Computed values

In experiments on Sc3SnB (Pm-3m), the volume is 19.10 Å³/atom (diffraction). Sc3SnB in Pm-3m was studied in the RPA on the volume (on r²SCAN's orbitals), where its RPA equilibrium volume equals 19.84 Å^3/atom.

Hg6Tl in P4/mmm was studied in the RPA on the volume (on r²SCAN's orbitals), where its RPA equilibrium volume equals 28.50 Å^3/atom.

In the lab, CdS (F-43m) shows a volume of 24.81 Å³/atom (diffraction). hawleyite (CdS) was studied in the RPA on the volume (on r²SCAN's orbitals), where its RPA equilibrium volume equals 25.05 Å^3/atom.